{"compound": "InGa3NAs3", "space_group": "#38", "method": "PBEsol", "lowest optical phonon at the zone centre (negative if imaginary) [cm⁻¹]": 34.85}
{"compound": "NiAl4", "space_group": "R-3m", "method": "r²SCAN", "lowest optical phonon at the zone centre (negative if imaginary) [cm⁻¹]": 100.7}
{"compound": "Na2PbSnCl6", "space_group": "#146", "method": "PET-MAD-S 1.6 (machine-learned potential)", "lowest optical phonon at the zone centre (negative if imaginary) [cm⁻¹]": 51.68}
{"compound": "LaAg2Zn", "space_group": "R-3m", "method": "PBEsol", "lowest optical phonon at the zone centre (negative if imaginary) [cm⁻¹]": 33.63, "resistivity from phonons at 300 K (in the basal plane) [μΩ cm]": 28.68, "resistivity from phonons at 300 K (along c) [μΩ cm]": 97.60, "electron-phonon coupling constant λ": 0.786, "electrons' mean free path at 300 K [nm]": 3.388}
{"compound": "Nb2Mo3Al", "space_group": "#166", "method": "HSE06", "lowest optical phonon at the zone centre (negative if imaginary) [cm⁻¹]": 149.9}
{"compound": "orthorhombic LaScO3", "space_group": "#62", "system": "biaxially strained by +1.6% in the (001) plane", "method": "r²SCAN", "lowest optical phonon at the zone centre (negative if imaginary) [cm⁻¹]": 90.36, "mean electronic relative permittivity": 4.613, "long-wavelength refractive index (mean over directions)": 2.148, "lab value": "LaScO3 (Pnma): refractive index = 2.15 (film, ellipsometry at 400 nm)"}
{"compound": "TlGaSSe", "space_group": "P63mc", "method": "HSE06+D3(BJ)", "lowest optical phonon at the zone centre (negative if imaginary) [cm⁻¹]": 20.01}
{"compound": "ordered HgS0.25Se0.75", "space_group": "#115", "method": "PBEsol", "lowest optical phonon at the zone centre (negative if imaginary) [cm⁻¹]": 17.80}